DFT results

With PBE, we obtain for CdZn2S2Te [Imm2] a CBM effective mass of 0.10 m0.
Calculations on rocksalt ScAs [Fm-3m] with PET-OMat-S (machine-learned potential) yield a V/N of 20.7 Å^3/atom. When it is measured, the volume is 20.39 Å³/atom (diffraction).
Calculations on AlB3N4 [R3m] (at 1.5 GPa) with LAK yield a calculated E_g of 3.87 eV.
With PET-OMat-S (machine-learned potential), we obtain for In6Ga2Te7S [Amm2] (at 3 GPa) a V/N of 28.3 Å^3/atom.
With PBE+D3(BJ), we obtain for BiSb5Se6 [P3m1] a V/N of 27.2 Å^3/atom.
Calculations on AlGaNSb [Pc] with PBE+D3 (remark: doubtful: it includes the strain energy of another functional's geometry) yield a formation enthalpy of -0.32 eV per atom.
Calculations on InGaO3 [R3c] (under uniaxial strain of +4.5% in the [0001] direction) with r2SCAN yield a min. optical phonon freq. at Γ (imag. as negative) of 130.5 cm⁻¹.
Calculations on Na4Mn4PAs3 [P4mm] (ε_biax = -0.8% in the (100) plane) with SevenNet-l3i5 (machine-learned potential) yield a V/N of 18.2 Å^3/atom.
With PBEsol, we obtain for AlB5N6 [Cm] (-3.6% biaxial strain in the (100) plane) a calculated lowest direct band-gap energy E_dir of 5.544 eV.
Calculations on MgCuP [Pnma] with SevenNet-l3i5 (machine-learned potential) yield a V/N of 14.9 Å^3/atom.
With rSCAN, we obtain for HfPt2Se6 [P-3m1] (under uniaxial strain of +1% in the [1-100] direction) a DOS within ~0.2 eV of E_F of 0.104 states/eV per atom.
With r2SCAN, we obtain for TaNbRu2Co2 [Imm2] (under uniaxial strain of -1.5% in the [010] direction) a DOS within ~0.2 eV of E_F of 1.292 states/eV per atom, a total energy per atom referenced to zero strain of 2.779 meV/atom and a uniaxial stress σ (positive in tension) of -4.220 GPa.
With r2SCAN+D3(BJ), we obtain for 1T-PtSe2 (same cell size and shape as PtS2) a min. optical phonon freq. at Γ (imag. as negative) of 184.1 cm⁻¹.
Calculations on NiPt2 [Fm-3m] with PBEsol yield a min. optical phonon freq. at Γ (imag. as negative) of 126.6 cm⁻¹.
Calculations on CdZnSn2O6 [R3] with r2SCAN yield a V/N of 12.2 Å^3/atom.
With PET-MAD-S 1.6 (machine-learned potential), we obtain for 2H-Ge (relaxed from the hexagonal diamond structure) an elastic modulus C44 of 30.93 GPa, an energy difference ΔE with respect to the P63/mmc phase of 9.50 meV/atom, a ν (Hill average) of 0.237, a Vickers hardness (empirical model) of 5.738 GPa, a longitudinal wave velocity of the polycrystalline aggregate of 4.589 km s⁻¹ and a polycrystalline transverse sound velocity of 2.694 km s⁻¹. Experimentally, Ge (Fd-3m) has a Knoop hardness of 7.65 GPa and a transverse speed of sound of 3.26 km/s. Experimentally, Ge (cubic, Fd-3m) has a Poisson's ratio of 0.278 and a longitudinal speed of sound of 5.295 km/s (0 K).